[r2SCAN meta-GGA] YPd6In5 (space group Cmmm): interband imaginary permittivity ε″ at 3 eV = 9.1, interband imaginary permittivity ε″ at 5 eV = 7.6
[r2SCAN meta-GGA] UAu2Al (space group Pnma): electronic DOS at the Fermi energy = 0.66 per eV per atom
[r2SCAN+U+rVV10] K2CoBr5 (space group I4mm): electric field gradient Vzz at K = 0.25 ×10²¹ V/m², (Vxx − Vyy)/Vzz at the K site = 0.17, magnitude of e²qQ/h at the K site = 0.358 MHz, frequency of the uppermost K NQR line = 0.180 MHz, electric field gradient Vzz at Co = -6.72 ×10²¹ V/m², (Vxx − Vyy)/Vzz at the Co site = 0.98
[r2SCAN+rVV10] SrAu2GeSe2S2 (space group C2): splitting of the top two valence bands = 0.94 eV
[r2SCAN meta-GGA] La4RuIr (space group C2/c): 5d orbital population per La atom (occupied states) = 2.1, centroid of the occupied La 5d PDOS (EF = 0) = -1.97 eV, 4f orbital population per La atom (occupied states) = 0.2, centroid of the occupied La 4f PDOS (EF = 0) = -2.04 eV, 4d orbital population per Ru atom (occupied states) = 7.4, centroid of the occupied Ru 4d PDOS (EF = 0) = -2.24 eV
[r2SCAN meta-GGA] PbCrOsO6 (space group P312): mn* parallel to the (001) plane = 0.76 m_e, effective electron mass in the c direction = 4.1 m_e
[r2SCAN meta-GGA] FeCo10B3 (space group Fm-3m): orbital-resolved DOS at EF for Fe 3d (eV⁻¹ per Fe atom) = 0.36, orbital-resolved DOS at EF for Co 3d (eV⁻¹ per Co atom) = 1.14, orbital-resolved DOS at EF for B 2p (eV⁻¹ per B atom) = 0.19
[r2SCAN meta-GGA] InO (space group I4/mmm): bandgap pressure coefficient αP = 75.4 meV/GPa, calculated band gap volume deformation potential = -7.26 eV, calculated derivative of the smallest direct gap with respect to ln V = -7.26 eV, inverse volume compressibility = 96.4 GPa
[r2SCAN meta-GGA] chiolite (Na5Al3F14): V/N = 11.4 Å^3/atom [experimental value: volume 11.63 Å³/atom (diffraction)]
[r2SCAN+rVV10] CHKN2 (space group P212121): mean atoms-in-molecules (AIM) charge on K = 0.86 e, mean atoms-in-molecules (AIM) charge on C = 1.69 e, mean atoms-in-molecules (AIM) charge on N = -1.50 e, mean atoms-in-molecules (AIM) charge on H = 0.45 e
[r2SCAN meta-GGA] Ta3CSb (space group Cmcm): interband imaginary permittivity ε″ at 3 eV = 16, interband imaginary permittivity ε″ at 5 eV = 12
[r2SCAN meta-GGA] Ta3Nb4Co6 (space group R-3m): largest local spin moment inside an integration sphere = 1.00 μ_B, stabilization energy of the best altermagnetic state over the best competing magnetic state = -2.5 meV per magnetic atom
[r2SCAN meta-GGA] Ti2Pt3Ga (space group P2/m): DOS at the Fermi level (SOC included) = 0.31 per eV per atom
[r2SCAN meta-GGA] Sc2Ni6Al (space group P-3m1): avg. Bader vol. (Sc) = 10.5 Å3, avg. Bader vol. (Ni) = 15.2 Å3, avg. Bader vol. (Al) = 6.8 Å3
[r2SCAN+U+rVV10] RbBa2Cr2Cl11 (space group I4/mmm): electron effective mass m* = 2.30 m_e
[r2SCAN meta-GGA] Sc4NiPd (space group F-43m): number of interstitial electrons per formula unit = 0.46
[r2SCAN meta-GGA] Sc2Pt5Al (space group Pbam): electronic DOS at the Fermi energy = 0.58 per eV per atom
[r2SCAN meta-GGA] CaMg8Zn4 (space group I4/mmm): mean atoms-in-molecules (AIM) charge on Ca = 1.28 e, mean atoms-in-molecules (AIM) charge on Mg = 1.15 e, mean atoms-in-molecules (AIM) charge on Zn = -2.48 e
[r2SCAN meta-GGA] VRuGa (space group I4mm): distance between the nearest vanadium and ruthenium atoms = 2.52 Å, distance between the nearest vanadium and gallium atoms = 2.63 Å
[r2SCAN meta-GGA] Ir2Ga (space group Cmc21): distance between the nearest iridium and gallium atoms = 2.51 Å
[r2SCAN meta-GGA] ScNiBC (space group P4/nmm): formation energy = -0.64 eV atom⁻¹
[HSE06 hybrid DFT] KNaCd3O4 (space group Cm): calculated minimum vertical gap between the valence and conduction bands = 1.73 eV, calculated Eg (with SOC) = 1.73 eV
[r2SCAN meta-GGA] ZrV2Se4 (space group Cm): V/N = 21.1 Å^3/atom
[r2SCAN meta-GGA] Sr2Zn2SnSi (space group P-6m2): unscreened intraband plasma energy = 1.80 eV, unscreened plasma energy (minimum over polarisation directions) = 0.81 eV, lowest volume plasmon energy Ep = 11.63 eV, solar absorptivity of the opaque material = 53 %, T_lum (film thickness 10 nm) = 24 %, hyperbolic window width = 0.00 eV
[r2SCAN+rVV10] ZnGe2Cl6 (space group C2/c): V/N = 26.1 Å^3/atom
[HSE06 hybrid DFT] La2MgZnS5 (space group Cmc21): calculated minimum vertical gap between the valence and conduction bands = 2.24 eV, calculated Eg (with SOC) = 2.00 eV
[r2SCAN meta-GGA] Pd13Sn2 (space group P-1): orbital-resolved DOS at EF for Pd 4d (eV⁻¹ per Pd atom) = 0.77, orbital-resolved DOS at EF for Sn 5s (eV⁻¹ per Sn atom) = 0.099, orbital-resolved DOS at EF for Sn 5p (eV⁻¹ per Sn atom) = 0.21
[r2SCAN+SOC] vanadinite (Pb5V3O12Cl): energy separation of the spin-split valence bands = 0.00 meV, k-linear spin-splitting coefficient of the valence band = 0.00 eV Å, spin-orbit-induced spin splitting in the conduction band = 0.00 meV, k-linear conduction-band spin-splitting coefficient = 0.00 eV Å
[r2SCAN meta-GGA] ScZrAu (space group Pnma): electronic DOS at the Fermi energy = 0.37 per eV per atom
[r2SCAN meta-GGA] LaFeSn3 (space group I4mm): volume-normalised absorption cross-section of a small spherical particle in water over 400–700 nm = 13 μm²/μm³, volume-normalised absorption cross-section of a small spherical particle in water over 700–1350 nm = 4.1 μm²/μm³
[r2SCAN meta-GGA] V5Ir (space group Cmmm): mean atoms-in-molecules (AIM) charge on V = 0.39 e, mean atoms-in-molecules (AIM) charge on Ir = -1.93 e
[r2SCAN+rVV10] Rb3Cd2Br7 (space group I4/mmm): distance between the nearest cadmium and bromine atoms = 2.69 Å, distance between the nearest rubidium and bromine atoms = 3.37 Å